Calculated properties

[HSE] ZnCdSe2 (P3m1): calculated energy band gap = 1.32 eV; vs lab value: ZnCdSe2 (alloy, F-43m): band gap = 2.1 eV (experimental value quoted from Adachi's 2009 compilation)